Computed values

formula & symmetry & case & experiment & theory & remark & result \\
\hline
Ru4Cu3NiP4 & P-43m & - & - & DFT (PBEsol) & - & bulk modulus 220 GPa \\
Mg4PdAg2 & R-3m & - & - & r2SCAN meta-GGA & - & volume 19.1 Å³/atom \\
AlGa2As2Sb & P3m1 & - & - & PBEsol0 & - & calculated band gap 0.98 eV \\
SnZr$_3$S$_8$ & C2/m & - & - & rVV10 & - & lowest optical phonon at the zone centre (negative if imaginary) 26.66 cm⁻¹ \\
NiAuIn & Imma & - & - & BLYP & - & formation energy -0.07 eV/atom \\
MgHfZnGa & Pmmm & (010)-plane biaxial strain: +2.25% & - & mBEEF & - & volume 17.7 Å³/atom \\
In$_2$AlNP$_2$ & P3m1 & - & - & HSE06 hybrid DFT & - & shear modulus (Hill average) 42.17 GPa; Young's modulus (Hill average) 109.4 GPa; elastic constant C11 151.3 GPa; elastic constant C12 57.48 GPa; elastic constant C13 51.58 GPa; elastic constant C33 189.7 GPa \\
Mg3ZnO4 & P4/mmm & -4.5% uniaxial strain along [100] & - & r2SCAN meta-GGA & - & lattice constant c 8.556 Å; density 4.593 g/cm³; mean distance to the nearest neighbour 2.069 Å; shortest distance from O to its first shell of neighbours 2.069 Å; longest distance from O to its first shell of neighbours 2.170 Å; mean transverse strain 1.018 % \\
BaBiSe$_3$ & C2/m & - & - & PET-OMat-S (machine-learned potential) & without LO-TO splitting & highest zone-center phonon 220 cm-1 \\
Ga$_4$PBi$_3$ & R3m & - & - & PET-MAD-S 1.6 (machine-learned potential) & without LO-TO splitting & highest zone-center phonon 330 cm-1 \\
SrHf$_2$Pt$_2$ & I4/mmm & - & - & MS1 & - & calculated band gap 0.00 eV \\
Hf$_3$Ge$_3$N$_8$ & R-3m & - & - & r2SCAN+D3(BJ) & - & hole mass (harmonic mean over directions) 0.711 m_e; highest zone-centre vibration of the computed cell 872.1 cm⁻¹; energy of mixing from Ge3N4 and Hf3N4 in the Fd-3m structure 197.0 meV/atom \\
KHF$_2$ & R-3m & - & KHF2 (I4/mcm): refractive index 1.354 (single crystal, at 589 nm, in the basal plane) & DFT (PBEsol) & - & lowest optical phonon at the zone centre (negative if imaginary) 130.4 cm⁻¹; mean electronic relative permittivity 1.718; long-wavelength refractive index (mean over directions) 1.310; birefringence (extraordinary less ordinary index) 0.046 \\
HfRuIrAl & F-43m & - & - & MACE-MPA-0 (machine-learned potential) & - & longitudinal speed of sound in a polycrystal 5.217 km/s; transverse speed of sound in a polycrystal 2.726 km/s; elastic Debye temperature 364.4 K \\
Ba$_3$In$_2$As$_3$P & C2 & at 4 GPa & - & HSE06 hybrid DFT & - & calculated smallest direct gap 1.542 eV \\
TaTi$_3$Co$_2$ & Fmm2 & - & - & r2SCAN meta-GGA & - & volume 14.8 Å³/atom \\
LiInS$_2$ & R-3m & - & LiInS2 (Pna21): refractive index 2.2536 (single crystal, at 600 nm, greatest principal value, as-grown) & DFT (PBEsol) & - & long-wavelength refractive index (mean over directions) 2.620 \\
Al$_3$As$_2$Sb & P3m1 & - & - & HSE06 hybrid DFT & - & calculated band gap 1.07 eV \\
Zr$_3$NbGa$_2$N$_2$ & P3m1 & - & - & r2SCAN meta-GGA & - & lowest optical phonon at the zone centre (negative if imaginary) 76.24 cm⁻¹ \\
BeO & P6$_3$/m & - & BeO (P63mc): band gap 10.6 eV & HSE06 hybrid DFT & - & calculated band gap 8.20 eV \\
L12 Ni$_3$Co & - & (001)-plane biaxial strain: +2.4% & unstrained Ni3Co (alloy, Fm-3m): ordered moment 1.9 μB (for Co, neutron diffuse scattering) & SOGGA & - & density of states within about 0.2 eV of the Fermi level 1.545 states/eV per atom; mean Fermi velocity 2.152 10⁵ m/s; spin polarisation near the Fermi level -79.58 %; largest spin moment on one atom 1.697 μB; energy relative to the unstrained cell 10.23 meV/atom; mean in-plane stress, positive in tension 6.095 GPa \\
B1 GaN & - & ε_[001] = +1%, uniaxial & GaN (P63mc): thermal conductivity 2 W/(cm K), or 200 W/(m K) (single crystal, 1e+18 carriers per cm³, in the basal plane, 298 K, n-type, laser flash); unstrained GaN (P63mc): thermal conductivity 200 W/(m K) (along c); unstrained GaN (phase not stated): thermal conductivity 2.1 W/(cm K) (298 K, high-quality single crystal) & r2SCAN meta-GGA & - & lowest optical phonon at the zone centre (negative if imaginary) 210.7 cm⁻¹; mean lattice thermal conductivity at 300 K 11.29 W/(m K); lattice thermal conductivity across the c axis at 300 K 11.59 W/(m K); lattice thermal conductivity along the c axis at 300 K 10.70 W/(m K); mean lattice thermal conductivity at 300 K with a single isotope of each element 11.36 W/(m K) \\
Hf$_2$PtS$_6$ & P-3m1 & - & - & DFT-LDA & doubtful: it includes the strain energy of another functional's geometry & formation energy -1.31 eV/atom \\
ZnIn$_2$GeN$_4$ & I-42m & - & - & HISS & - & calculated smallest direct gap 2.451 eV \\